Calculated properties

Compound, Space group, Case, Functional, Remark, net magnetic moment μ [μB per atom], measured
calcite-type VBO3, R-3c, +2.4% biaxial strain in the (0001) plane, r²SCAN, -, 0.40, "unstrained VBO3 (R-3c): saturation moment per atom = 0.362 μB (single crystal, static magnetisation)"
MnCo3PbGa3, R3, -1% (0001) biaxial strain, PW91, -, 0.63, -
Cu2FeGeSe4, I-42m, -, GGA-PBEsol, -, 0.00, -
γ-cobalt(II) orthosilicate, -, ferromagnetically ordered, GGA-PBEsol, -, 0.86, -
inverse Heusler Mn2CoGe, -, -, LDA, -, 0.75, "saturation moment per atom = 0.7475 μB (polycrystal, 5 K, SQUID)"
CrGa4, C2/m, -1% biaxial strain in the (001) plane, GGA-PBEsol, -, 0.00, -
B1 terbium monoarsenide, -, "+1% strain along [110], no Poisson relaxation", r²SCAN, -, 3.00, -
TiVO4, P-421m, uniaxial strain ε = -3% along [001], HSE, -, 0.17, -
CsYNiF6, Imma, -, r²SCAN, -, 0.00, -
Fe2Ni, P-3m1, -, WC, -, 1.91, -
CrPI, P-6m2, fixed MoPI cell, rev-vdW-DF2, -, 0.67, -
VPtS2Se2, P3m1, -, LDA, -, 0.19, -
nickel monoxide, P42/mnm, -, GGA-PBE, -, 0.92, -
MnHfO3, Pnma, -, r²SCAN, -, 0.00, -
Ni7Ru, Fm-3m, -, AM05, doubtful, 0.47, -
Mn2Co4GeSb, R-3m, -3% (0001) biaxial strain, LDA, -, 1.18, -
MnSbO3, P4mm, -, rev-vdW-DF2, -, 0.00, -
cubic perovskite SrCoO3, Pm-3m, -2.4% biaxial strain in the (001) plane, SCAN, -, 0.53, "unstrained SrCoO3 (cubic perovskite, Pm-3m): saturation moment per atom = 0.5 μB"
Ti5TaC4, P3m1, -, RPBE, -, 0.07, -
LiFe6Ge3Si, R3m, uniaxial strain ε = -1.2% along [0001], GGA-PBE, -, 0.85, -
infinite-layer CaFeO2, P4/mmm, -, r²SCAN, -, 0.85, -
Co2InNi, Cmmm, -, GGA-PBEsol, -, 0.69, -
VC, Fm-3m, on the lattice of NbC, optB86b-vdW, -, 0.00, -
HfVO4, P4/mmm, -, GGA-PBE, -, 0.17, -
Li2MnTa3O8, R3m, +2% uniaxial strain along [0001], rSCAN, -, 0.33, -
Co2PtNi, C2/m, +1.2% (001) biaxial strain, SCAN, -, 1.22, -
EuAg4In8, Fmmm, -, PBE+U, -, 0.00, -
Sr2LaNiO5, Cmc21, -, PBE+U, -, 0.00, -
PtFe3, P4/mmm, fixed MnFe3 cell, r²SCAN, -, 2.18, "unstrained PtFe3 (Cu3Au (L1_2) type, ordered, Pm-3m): saturation moment per atom = 2.2 μB (extrapolated to 0 K, magnetization)"
Cu2Co3Ni3, R-3m, -, GGA-PBEsol, -, 0.84, -
Ta9Mn2Os4, Cmm2, -, GGA-PBE, -, 0.00, -
FeCoPtNi, Pmm2, uniaxial strain ε = -1.6% along [010], GGA-PBE, -, 1.37, "unstrained FeCoPtNi (alloy, Fm-3m): saturation moment per atom = 1.452 μB (50 K, isothermal magnetization)"